L12-ordered CrPt3, (001)-plane biaxial strain: -1.5% by r2SCAN => lowest optical phonon at the zone centre (negative if imaginary) 116.4 cm⁻¹
Mg-In compound Mg2In (Pmmn) by PBEsol => resistivity at 300 K 9.2 μΩ cm
vanadium hemicarbide (P-31m) by PET-OMat-S (machine-learned potential) => lowest optical phonon at the zone centre (negative if imaginary) 162.0 cm⁻¹
K4CdAs2 (R-3m) by PET-OMat-S (machine-learned potential) => formation energy -0.43 eV per atom
Pt-Rh-Cu compound PtRhCu2 (Cmmm) by HISS => density of states within about 0.2 eV of the Fermi level 0.614 states/eV per atom, mean Fermi velocity 5.174 10⁵ m/s
AsBiOSr4 (I4mm), lattice parameters set to Sr4SbBiO values by r²SCAN+D3(BJ)-ATM => static dielectric constant 21.2
NbTa2W3 (Cmm2) by HISS+SOC => density of states within about 0.2 eV of the Fermi level 0.656 states/eV per atom
As2CaO8Pt (C2/m), (001)-plane biaxial strain: -1% by PBE0 => calculated smallest direct gap 4.353 eV, energy relative to the unstrained cell 1.169 meV/atom, mean in-plane stress, positive in tension -1.407 GPa
AsInS (P2_1/m), uniaxial strain ∥ [100]: +0.8% by r2SCAN => lattice constant a 4.057 Å, lattice constant b 3.887 Å, lattice constant c 8.500 Å, density 5.516 g/cm³, mean distance to the nearest neighbour 2.534 Å, shortest distance from S to its first shell of neighbours 2.545 Å
ZrSe2 (P21/m) by PET-OMAD-S (machine-learned potential) => volume 22.3 Å³ per atom
Ta-Ni compound TaNi (P4/nmm) by HISS => bulk modulus 243 GPa
Mo-Rh compound MoRh (P4/mmm) by r²SCAN+rVV10 => volume 14.5 Å³ per atom
Sc2SbAsO6 (R3m), +1.6% biaxial strain in the (10-10) plane, other dimensions held by LDA => calculated band gap 3.75 eV
MnFe2Si (Fm-3m), +1.2% shear strain between [110] and [001] by HSE06 (remark: doubtful: the cells may be in different spin or electronic states, so their differences needn't come from the stated change) => net magnetic moment 2.21 μB per atom [measured: unstrained MnFe2Si (Fm-3m): saturation moment per atom = 0.525 μB (magnetization)]
Co-Rh-Pt compound Co8RhPt (P4/m) by PBEsol => density of states within about 0.4 eV of the Fermi level 1.222 states/eV per atom, spin polarisation near the Fermi level -46.67 %, shear modulus (Hill average) 105.7 GPa, Young's modulus (Hill average) 276.9 GPa, highest zone-centre vibration of the computed cell 253.9 cm⁻¹, largest spin moment on one atom 1.746 μB
copper thallium aluminum selenide Cu2TlAlSe4 (I-42m) by PBEsol => volume 23.1 Å³ per atom
tin(IV) selenide (R-3m), pressurized to 4.5 GPa by r²SCAN+rVV10 => change in volume -10.54 %
V-Ni-Pd compound V2Ni3Pd (Pmm2) by r2SCAN => density 8.925 g/cm³, mean distance to the nearest neighbour 2.485 Å, lattice constant a 2.605 Å, lattice constant b 3.512 Å, lattice constant c 7.817 Å, mean distance from Ni to its 12 nearest neighbours 2.548 Å
actinium rhodium hydride AcRhH6 (R-3m), -3% (0001) biaxial strain, out-of-plane dimension fixed by PET-OMat-S+D3(BJ) (machine-learned potential) => mean in-plane stress, positive in tension -6.102 GPa
Ca-Cu-Zn compound CaCu4Zn2 (I4/mmm), lattice parameters set to CaAg4Zn2 values by N12 => density of states within about 0.2 eV of the Fermi level 0.359 states/eV per atom
magnesium platinum gold antimonide Mg4Pt3AuSb4 (P-43m) by r2SCAN => volume 21.1 Å³ per atom
ordered GaTe0.5S0.5 (P6_3mc), (0001)-plane biaxial strain: +0.8% by r²SCAN+D3(BJ) => volume 26.2 Å³ per atom
ordered MgSe0.5Te0.5 (P4/mmm) by r²SCAN+D3(BJ) => energy relative to the R3m structure 31.49 meV/atom
sodium barium zirconium oxide NaBaZr2O6 (P4/mmm) by r2SCAN => density of states within about 0.2 eV of the Fermi level 0.571 states/eV per atom
Al2STe2 (P1) by PBEsol => formation energy -0.57 eV per atom
Mo-V-Ir compound MoVIr2 (P4/mmm) by optB88-vdW => formation energy -0.39 eV per atom
NaIrS2 (R3m) by PBEsol (remark: without LO-TO splitting) => highest zone-center phonon frequency 344 cm⁻¹
Ti6RhTe2 (P-62m) by r2SCAN => resistivity from phonons at 300 K (in the basal plane) 213.6 μΩ cm, resistivity from phonons at 300 K (along c) 36.90 μΩ cm, electron-phonon coupling constant λ 0.565, electrons' mean free path at 300 K 2.505 nm
Mn3Sn (Pm-3m) by HSE06 (remark: not the ground state) => formation energy 0.02 eV per atom
scandium hafnium titanium phosphide ScHfTi2P2 (I4mm) by PET-MAD-S 1.6 (machine-learned potential) => formation energy -1.21 eV per atom
WCo (P4/mmm) by OFR2 => volume 12.7 Å³ per atom
Al2Ga2N3P (P3m1) by rMS-RPBEl => volume 13.0 Å³ per atom